Simulation summary

Within PET-OMat-S (machine-learned potential), lithium zinc nitride (LiZnN) in R3m, #160 is found to have a shear modulus (Hill average) of 22.58 GPa, a Young's modulus (Hill average) of 58.56 GPa, an elastic constant C11 of 75.21 GPa, an elastic constant C12 of 42.24 GPa, an elastic constant C13 of 18.22 GPa and an elastic constant C33 of 126.6 GPa.
Within PET-OMAD-S (machine-learned potential), scandium aluminate (ScAlO3) in R3c, #161 is found to have a shear modulus (Hill average) of 99.55 GPa, a Young's modulus (Hill average) of 253.2 GPa, an elastic constant C11 of 371.5 GPa, an elastic constant C12 of 173.4 GPa, an elastic constant C13 of 100.5 GPa and an elastic constant C33 of 240.1 GPa. Measurements on ScAlO3 (perovskite, Pnma) find a shear modulus of 140 GPa (isotropic aggregate).
CdBeSe2 in Cm was studied in PET-OMAD-S (machine-learned potential), where its shear modulus (Hill average) equals 26.74 GPa, its Young's modulus (Hill average) equals 69.95 GPa, its Poisson's ratio (Hill average) equals 0.308, its longitudinal speed of sound in a polycrystal equals 4.258 km/s, its transverse speed of sound in a polycrystal equals 2.243 km/s and its elastic Debye temperature equals 267.2 K.
Li6 S2 Se1 in I4/mmm, #139 was studied in PET-OMAD-S+D3(BJ) (machine-learned potential), where its shear modulus (Hill average) equals 33.63 GPa, its Young's modulus (Hill average) equals 80.27 GPa, its elastic constant C11 equals 89.49 GPa, its elastic constant C12 equals 18.43 GPa, its elastic constant C13 equals 23.05 GPa and its elastic constant C33 equals 84.89 GPa.
Within PET-OMAD-S (machine-learned potential), scheelite-type calcium tungstate is found to have a shear modulus (Hill average) of 27.65 GPa, a Young's modulus (Hill average) of 74.56 GPa, an elastic constant C11 of 142.2 GPa, an elastic constant C12 of 70.05 GPa, an elastic constant C13 of 47.19 GPa and an elastic constant C33 of 127.8 GPa. When it is measured, the shear modulus is 37 GPa, the Young's modulus is 96 GPa, the C11 is 143 GPa (single crystal, 293 K), the C12 is 65.9 GPa (4.2 K, ultrasound velocities), the C13 is 50.4 GPa (single crystal, 293 K) and the C33 is 135.6 GPa (4.2 K, ultrasound velocities).
MgGa2S3Se in P1 was studied in SevenNet-l3i5 (machine-learned potential), where its shear modulus (Hill average) equals 19.15 GPa, its Young's modulus (Hill average) equals 48.69 GPa, its Poisson's ratio (Hill average) equals 0.271, its longitudinal speed of sound in a polycrystal equals 4.239 km/s, its transverse speed of sound in a polycrystal equals 2.374 km/s and its elastic Debye temperature equals 274.0 K.
Within MACE-MPA-0 (machine-learned potential), Mg3HgS2SeTe in Cm is found to have a shear modulus (Hill average) of 16.06 GPa, a Young's modulus (Hill average) of 42.81 GPa, a highest zone-centre vibration of the computed cell of 305.0 cm⁻¹, an energy of mixing from Hg4S2SeTe and Mg4S2SeTe in the Cm structure of 19.47 meV/atom, a Poisson's ratio (Hill average) of 0.333 and a longitudinal speed of sound in a polycrystal of 3.984 km/s.
Cu4 P1 Si1 in R-3m, #166 was studied in PET-OMat-S (machine-learned potential), where its shear modulus (Hill average) equals 41.19 GPa, its Young's modulus (Hill average) equals 110.3 GPa, its elastic constant C11 equals 167.2 GPa, its elastic constant C12 equals 88.56 GPa, its elastic constant C13 equals 84.87 GPa and its elastic constant C33 equals 179.4 GPa.
Be1 Na1 Sb1 in P-6m2, #187 was studied in PET-OMAD-S (machine-learned potential), where its shear modulus (Hill average) equals 22.41 GPa, its Young's modulus (Hill average) equals 55.25 GPa, its elastic constant C11 equals 122.9 GPa, its elastic constant C12 equals 29.24 GPa, its elastic constant C13 equals 4.46 GPa and its elastic constant C33 equals 40.85 GPa.
Al5 Mn1 in P-62m, #189 was studied in LDA, where its shear modulus (Hill average) equals 67.50 GPa, its Young's modulus (Hill average) equals 171.9 GPa, its elastic constant C11 equals 223.3 GPa, its elastic constant C12 equals 101.8 GPa, its elastic constant C13 equals 63.23 GPa and its elastic constant C33 equals 234.5 GPa.
Within PET-OMat-S (machine-learned potential), Mg2Ti3Ag in P4/mmm (remark: doubtful: the cell is unstable against strain in DFT) is found to have a shear modulus (Hill average) of 25.05 GPa, a Young's modulus (Hill average) of 67.79 GPa, an elastic constant C11 of 80.72 GPa, an elastic constant C12 of 76.54 GPa, an elastic constant C13 of 71.32 GPa and an elastic constant C33 of 92.20 GPa.
Within PBEsol, Pb3S2Se in P-3m1 is found to have a shear modulus (Hill average) of 32.14 GPa, a Young's modulus (Hill average) of 81.40 GPa, an elastic constant C11 of 99.12 GPa, an elastic constant C12 of 30.19 GPa and an elastic constant C13 of 45.27 GPa.
Hg2ZnTe3 in Imm2 was studied in PBEsol, where its shear modulus (Hill average) equals 16.73 GPa, its Young's modulus (Hill average) equals 44.58 GPa, its Poisson's ratio (Hill average) equals 0.333, its longitudinal speed of sound in a polycrystal equals 3.019 km/s, its transverse speed of sound in a polycrystal equals 1.512 km/s and its elastic Debye temperature equals 158.8 K.
Si1 Te1 Y2 in I41/amd, #141 was studied in MACE-MPA-0 (machine-learned potential), where its shear modulus (Hill average) equals 38.02 GPa, its Young's modulus (Hill average) equals 93.59 GPa, its elastic constant C11 equals 141.1 GPa, its elastic constant C12 equals 14.37 GPa, its elastic constant C13 equals 17.15 GPa and its elastic constant C33 equals 141.9 GPa.
Au1 Ni2 Si1 in P4/mmm, #123 was studied in SevenNet-0 (machine-learned potential), where its shear modulus (Hill average) equals 37.32 GPa, its Young's modulus (Hill average) equals 104.7 GPa, its elastic constant C11 equals 247.8 GPa, its elastic constant C12 equals 130.5 GPa, its elastic constant C13 equals 157.9 GPa and its elastic constant C33 equals 228.2 GPa.
Within Stillinger-Weber (force field), Cd4 S3 Te1 in Pmn21, #31 is found to have a shear modulus (Hill average) of 34.19 GPa, a Young's modulus (Hill average) of 85.20 GPa, a highest zone-centre vibration of the computed cell of 374.2 cm⁻¹, a Poisson's ratio (Hill average) of 0.246, a longitudinal speed of sound in a polycrystal of 4.419 km/s and a transverse speed of sound in a polycrystal of 2.565 km/s.